First-principles data

* CrSi [P213]: r2SCAN (remark: without LO-TO splitting) highest optical phonon frequency at Γ 488 cm-1
* B1 scandium monoselenide, +0.75% (110) biaxial strain: r2SCAN crystal density 5.010 g/cm³, ⟨d_NN⟩ 2.733 Å, distance from selenium to the closest atom in its first coordination shell 2.733 Å, d_max from Se to its first coordination shell 2.751 Å, out-of-plane strain ε_⊥ for the (110) orientation -0.580 %
* wurtzite InAs [P63mc], -1.6% uniaxial strain along [0001]: vdW-DF2 (remark: without LO-TO splitting) highest optical phonon frequency at Γ 185 cm-1; vs experimental value: InAs (P63mc): highest zone-centre phonon = 217.2 cm⁻¹ (nanostructure, 78 K, Raman scattering)
* BeMg2CdTe4 [P-42m]: r2SCAN volume per atom 31.0 Å³/atom
* hcp iridium [P6₃/mmc, No. 194], ε_biax = +3.6% in the (11-20) plane, all other strains zero: OFR2 N(E) within ~0.2 eV of E_F 1.347 states/eV per atom, mean carrier speed at the Fermi energy 4.849 10⁵ m/s, E(ε) − E(0) 91.12 meV atom⁻¹, average in-plane stress (tensile positive) 26.04 GPa
* Ca₂HfZrSb₄ [P2/m, No. 10]: r2SCAN mean distance d_avg of the 6 nearest atoms from the Sb site 3.047 Å
* LaAlCN₂O₂ [P3m1, No. 156]: PBEsol formation energy from the elements -1.55 eV atom⁻¹
* Au₄GeBi₂S [I4/mmm, No. 139]: HISS N(E) within ~0.2 eV of E_F 0.303 states/eV per atom
* Sc₅InN₆ [P-3m1, No. 164]: r2SCAN crystal density 5.022 g/cm³, ⟨d_NN⟩ 2.260 Å, cell parameter a 3.214 Å, unit-cell parameter c 15.65 Å, mean distance d_avg of the 6 nearest atoms from the In site 2.309 Å
* Ba₃SrZn₂P₂Sb₂ [Pm, No. 6]: PBEsol polycrystalline shear wave velocity 1.849 km s⁻¹, θ_D^el 193.6 K
* Ti₃MoCN₃ [Pmm2, No. 25]: PBEsol+DMFT calculated band gap 0.00 eV
* GaHBr [Immm]: PBEsol crystal density 3.327 g/cm³, ⟨d_NN⟩ 2.111 Å, cell parameter a 4.306 Å, lattice parameter b 4.315 Å, mean distance d_avg of the 9 nearest atoms from the Ga site 3.154 Å
* TaVN₂ [Pmm2, No. 25]: RPA@r2SCAN formation energy from the elements -1.18 eV atom⁻¹
* HfCu4Au [F-43m], on the lattice of HfNi4Au: HSE06 calculated band gap 0.00 eV
* 2H-tungsten diselenide [P6₃/mmc, No. 194]: evGW0@r2SCAN calculated lowest direct band-gap energy E_dir 2.024 eV; vs experimental value: smallest direct gap = 1.62 eV (spectroscopic ellipsometry)
* CoSiN2 [P63/mmc], on the lattice of CoCN2: PBEsol lowest Γ-point phonon frequency excluding acoustic modes (imaginary reported as negative) -247.7 cm-1
* CdHg₂Zn₂S₅ [I-4m2, No. 119], constrained to the CdHg₂Zn₂Se₅ lattice: r2SCAN (remark: without LO-TO splitting) highest optical phonon frequency at Γ 259 cm-1
* WAl2 [Cmcm]: r2SCAN calculated band gap 0.00 eV
* ordered Mg₀.₅Zn₀.₅O [P-4m2, No. 115], ε_biax = -4.5% in the (001) plane, all other strains zero: PET-OMat-S (machine-learned potential) E(ε) − E(0) 44.64 meV atom⁻¹, average in-plane stress (tensile positive) -14.17 GPa
* BaLaIr2Ge2 [P4mm]: HSE06 (remark: doubtful: it relaxed to a cell whose proportions differ from the given one's by over 8%) elastic stiffness coefficient c33 14.84 GPa, elastic stiffness coefficient c44 19.88 GPa, Poisson's ratio ν_H in the Hill approximation 0.151, aggregate compressional wave velocity V_P 2.857 km s⁻¹, polycrystalline shear wave velocity 1.832 km s⁻¹, θ_D^el 203.6 K
* CsKLi₂ZrTe₄ [P2, No. 3]: r2SCAN volume per atom 37.3 Å³/atom
* CsAg2Br3 [Immm]: PBEsol electron band mass 0.26 m_e
* Mo₃PtS₇Te [P3m1, No. 156]: rVV10 volume per atom 19.8 Å³/atom
* NaAlTe₂ [P-3m1, No. 164]: RPA@r2SCAN formation energy from the elements -0.84 eV atom⁻¹